First-principles data

crystal & space group & system & functional & result & measured \\
\hline
rhombohedral aluminum carbide & - & $\mathrm{Se_{C}}$ defect (5-fold site), on 1 of 27 sublattice sites & HSE & computed width of the largest electronic gap close to E$_F$ 2.188 eV; computed energy gap between occupied and unoccupied states 0.000 eV & undoped Al4C3 (R-3m): band gap 3.0 eV (approximate value) \\
AgIn$_2$SbTe$_2$ & Cm, #8 & $\mathrm{Zn_{In}}$ defect, on 1 of 12 sublattice sites & r²SCAN & computed width of the largest electronic gap close to E$_F$ 0.237 eV; computed energy gap between occupied and unoccupied states 0.000 eV & - \\
SrBi$_2$O$_4$ & C2/m, #12 & $\mathrm{Se_{O}}$ defect (site 2 of 4), on 1 of 16 sublattice sites & LDA & computed width of the largest electronic gap close to E$_F$ 2.333 eV; computed energy gap between occupied and unoccupied states 2.333 eV & - \\
Cu$_3$NbS$_2$Te$_2$ & Cmm2, #35 & $\mathrm{Se_{S}}$ defect, on 1 of 8 sublattice sites & r²SCAN & computed width of the largest electronic gap close to E$_F$ 1.180 eV; computed energy gap between occupied and unoccupied states 1.180 eV & - \\
Cu2NiSnO4 & P2/m & neutral O interstitial, 32-atom cell & HISS & computed width of the largest electronic gap close to E$_F$ 0.770 eV; computed energy gap between occupied and unoccupied states 0.770 eV; total spin magnetic moment of the cell 10 μB; largest atomic spin magnetic moment 1.761 μB & - \\
strontium yttrium oxide & Cmcm, #63 & - & r²SCAN & computed width of the largest electronic gap close to E$_F$ 3.676 eV; computed energy gap between occupied and unoccupied states 3.676 eV & SrY2O4 (Pnma): band gap 6.1 eV (vacuum-ultraviolet reflectance) \\
K$_2$Na$_2$SeTe & P4mm, #99 & $\mathrm{As_{Te}}$ defect, on 1 of 8 sublattice sites & PBEsol+D3(BJ) & computed width of the largest electronic gap close to E$_F$ 1.241 eV; computed energy gap between occupied and unoccupied states 0.000 eV & - \\
Mg$_2$CdHgSe$_4$ & I-42m, #121 & $\mathrm{Ga_{Hg}}$ defect, on 1 of 4 sublattice sites & HSE & computed width of the largest electronic gap close to E$_F$ 1.842 eV; computed energy gap between occupied and unoccupied states 0.000 eV & - \\